At the GGA-PBEsol level, Li (space group Im-3m) shows a lattice constant a of 3.445 Å, a density of 0.564 g/cm³, a mean distance to the nearest neighbour of 2.983 Å and a mean distance from Li to its 8 nearest neighbours of 2.983 Å. In the lab, it shows a = 3.51 Å (298 K) and a density of 0.534 g/cm³ (at STP). At the GGA-PBEsol level, Ti-site Nb (Nb_Ti) in monoclinic ordered Hf0.5Ti0.5C (space group C2/m) (25% Nb) shows a lattice constant a of 10.50 Å, a lattice constant b of 3.169 Å, a lattice constant c of 5.484 Å, a mean distance from the doped site to its 6 nearest neighbours of 2.229 Å and a change in volume per atom of 1.011 %. At the PET-MAD-S 1.6 (machine-learned potential) level, the (010) surface plane of monoclinic InGaPAs (space group Cm) (8.1 Å film) shows a surface energy of 0.65 J/m2. At the revPBE level, the neutral Zn vacancy (V_Zn) (site 3 of 4) in monoclinic ordered Mg0.2Zn0.8O (space group Cm) (30-atom cell, from the pure elements) (remark: doubtful: it includes the strain energy of another functional's geometry) shows a formation energy of 5.27 eV. According to HSE06@PBE, monoclinic BaSeS (space group Cc) has a theoretical band gap of 1.99 eV. At the r²SCAN level, the (11-20) surface of CdHgSSe (space group P3m1) (6.4 Å film) shows a surface energy of 0.27 J/m2. According to GGA-PBEsol, hexagonal PtAu (space group P-6m2) has a formation energy of 0.05 eV/atom. At the LDA level, a neutral Cu vacancy in RuCuAl4 (space group R-3m) (24-atom cell) shows a density of states within about 0.4 eV of the Fermi level of 0.396 states/eV per atom.